Simulation summary

Within LDA, rhombohedral Bi2Te3 (R-3m) (+0.8% uniaxial strain along [0001]) is found to have an E_strained − E_unstrained of 0.233 meV per atom and a longitudinal stress in uniaxial tension (+) or compression (−) of 0.274 GPa.

Within GGA-PBEsol, Ba4 O8 Ru1 Ti1 (Cmmm, orthorhombic) (-0.5% uniaxial deformation along [010]) is found to have a N(E) within ~0.4 eV of EF of 0.266 states/eV per atom, an electron spin polarization in an energy window around EF of -89.29 %, a largest on-site spin moment of 1.307 Bohr magnetons, an E_strained − E_unstrained of 0.200 meV per atom and a longitudinal stress in uniaxial tension (+) or compression (−) of -0.789 GPa.

Within LDA, AgNi4Sn (F-43m) is found to have a N(E) within ~0.2 eV of EF of 1.083 states/eV per atom.

Fe2 Ga1 Si1 (P4/mmm, tetragonal) was studied in HSE, where its magnetization M equals 0.00 Bohr magnetons per atom.

NbWB2 (Amm2) was studied in OFR2, where its formation energy from the elements equals -0.62 eV per atom.

Within GGA-PBEsol, Ti3Ru (Fm-3m) (at 7.5 GPa) is found to have a cell volume per atom of 14.4 Å3/atom.

Al1 Cu1 Ni2 (Pmmn, orthorhombic) was studied in GGA-PBEsol, where its formation energy from the elements equals -0.40 eV per atom. Experiment gives Al1 Cu1 Ni2 (alloy, Pm-3m) a formation enthalpy of -155.6 kJ/mol (high-temperature direct reaction calorimetry).

Cr1 Li1 Te2 (P-3m1, trigonal) was studied in TASK, where its largest on-site spin moment equals 3.266 Bohr magnetons. Experiment gives it an ordered moment of 3.09 μB (for Cr, 1.8 K, neutron powder diffraction).

Within N12-SX, Cl5 Cu1 Fr2 (P4/mmm, tetragonal) is found to have a magnetization M of 0.10 Bohr magnetons per atom.

Within GGA-PBEsol, Co7 Sn1 (Fm-3m, cubic) (at the lattice parameters of Pd7Sn) is found to have a N(E) within ~0.2 eV of EF of 1.906 states/eV per atom, an electron spin polarization in an energy window around EF of -75.79 % and a largest on-site spin moment of 1.936 Bohr magnetons.

Co3 Ni1 (I4/mmm, tetragonal) was studied in r²SCAN, where its magnetization M equals 1.54 Bohr magnetons per atom.

Within r²SCAN, Al1 Co8 Nb1 Ru4 W2 (I4mm, tetragonal) is found to have a mass per unit volume of 11.51 g/cm3, a mean distance to the closest neighbouring atom of 2.520 Å, a cell length a of 5.196 Å, a unit-cell parameter c of 14.56 Å and an average nearest-neighbor distance at the 12-coordinate Al site of 2.590 Å.